First-principles data

formula; symmetry; case; lab value; theory; remark; result
Be2SnSiN4; Aem2, orthorhombic; -; -; DFT-LDA; -; volume 9 Å³/atom
CdTe2; Pa-3, cubic; -; -; DFT-LDA; doubtful: the gap is so narrow that the bands may be inverted; conduction-band effective mass 0.20 m₀
h-BN-type magnesia; -; -; MgO (Fm-3m): band gap = 7.8 eV (direct); HSE06@PBE; -; computed band-gap energy 4.9 eV
Pb2InVO6; P4/mmm, tetragonal; -; -; PET-OMAD-S (machine-learned potential); -; lowest zone-center optical phonon frequency (negative if imaginary) -406.6 cm^-1
Y2PdO4; I4/mmm, tetragonal; -; -; MACE-MPA-0 (machine-learned potential); -; volume 13 Å³/atom
Mn2SeO4; Fddd, orthorhombic; -; -; PBE+U; -; formation energy per atom -1.4 eV atom⁻¹
YGaO3; R32, rhombohedral; -; -; DFT (PBE); -; "ρ 5.532 g/cc; mean nearest-neighbour distance 2.088 Å; lattice parameter along the a axis 5.450 Å; unit-cell edge length c 14.46 Å; average Ga-site bond length (6 nearest neighbors) 2.077 Å"
ZrTiV2O8; Cm, monoclinic; -; -; DFT (PBEsol); -; highest spin magnetic moment among all atomic sites 0.643 μ_B
InGaAlAs3; P3m1, trigonal; -4.5% biaxial strain in the (0001) plane, other dimensions held; -; B3LYP; -; computed band-gap energy 1.3 eV
indium(II) sulfide (InS); P-6m2, hexagonal; on the lattice of InSe; unstrained InS (orthorhombic, Pnnm): band gap = 2.11 eV (single crystal, 10 K, optical absorption); GW (G₀W₀@PBE); -; computed band-gap energy 1.0 eV
Sc2Ag5Al; R-3m, rhombohedral; -2% uniaxial strain along [11-20]; -; MACE-MPA-0 (machine-learned potential); -; volume 18 Å³/atom
ordered Zr0.5Ti0.5Se2; P4/mmm, tetragonal; -; -; DFT (PBEsol); -; "ρ 5.808 g/cc; mean nearest-neighbour distance 2.745 Å; lattice parameter along the a axis 4.504 Å; unit-cell edge length c 6.411 Å; average Ti-site bond length (8 nearest neighbors) 2.736 Å"